First-principles data

| crystal | space group | case | functional | remark | result | measured |
|---|---|---|---|---|---|---|
| cesium yttrium telluride CsYTe2 | P3m1, trigonal | - | r²SCAN+rVV10 | - | crystallographic density Dx 5.09 g/cc; energy above the convex hull of competing phases 7 meV per atom; E_coh 4.20 eV atom⁻¹ | - |
| KHoTi2O6 | Cmmm | - | hybrid DFT (HSE06) | 4f levels left out | calculated min. direct gap 3.69 eV | - |
| Li2NpS3 | Cmmm | - | DFT (r2SCAN) | - | largest atomic magnetic moment 2.92 μ_B; saturation magnetic polarisation Js 0.00 T | - |
| HfZrSi2 | Amm2 | - | r²SCAN+rVV10 | - | enthalpy of formation -0.94 eV atom⁻¹ | - |
| W2HgPS3 | P-6m2, hexagonal | - | hybrid DFT (HSE06) | - | enthalpy of formation -0.64 eV atom⁻¹ | - |
| sodium lithium magnesium chloride NaLiMg2Cl6 | R3, rhombohedral | compare: mixture | LDA against the same mixture | - | LDA energy relative to the mixture of competing phases 27 meV per atom | - |
| HgNa2SiTe4 | I-42m, tetragonal | - | hybrid DFT (HSE06) | - | calculated min. direct gap 0.87 eV | - |
| gallium aluminum oxide GaAl3O6 | R3, rhombohedral | - | DFT (r2SCAN) | - | r2SCAN electronic dielectric constant 3.28 | - |
| bismuth rhodium telluride BiRhTe | P213, cubic | - | hybrid DFT (HSE06) | - | calculated min. direct gap 0.63 eV | - |
| Na-Pd-Tl compound NaPd3Tl5 | P6/mmm, hexagonal | - | DFT (r2SCAN) | - | atomic volume 24.2 A^3/atom | - |
| sodium lithium hydride NaLiH2 | R-3m, rhombohedral | - | DFT (r2SCAN) | - | atomic volume 11.0 A^3/atom | - |
| InCrS3 | R3c | - | r²SCAN+rVV10 | - | largest atomic magnetic moment 2.72 μ_B; saturation magnetic polarisation Js 0.00 T; magnetic energy difference ΔE = E_other − EFM (lowest-energy other order) -1.1 meV per magnetic atom | - |
| MgGaCl3 | R3c | - | r²SCAN+rVV10 | - | atomic volume 23.3 A^3/atom | - |
| cesium lithium rhodium chloride Cs2LiRhCl6 | P-3m1, trigonal | - | r²SCAN+rVV10 | - | atomic volume 26.0 A^3/atom | - |
| InSbTe2 | I41/amd, tetragonal | - | DFT (r2SCAN) | - | smallest principal plasma frequency ħω_p 2.55 eV | - |
| infinite-layer FeSrO2 | P4/mmm, tetragonal | - | DFT (r2SCAN) | - | largest atomic magnetic moment 3.30 μ_B; saturation magnetic polarisation Js 0.00 T; magnetic energy difference ΔE = E_other − EFM (lowest-energy other order) -141.1 meV per magnetic atom | ordered moment 3.6 μB (for Fe, at 10 K, by neutron diffraction, on a powder) |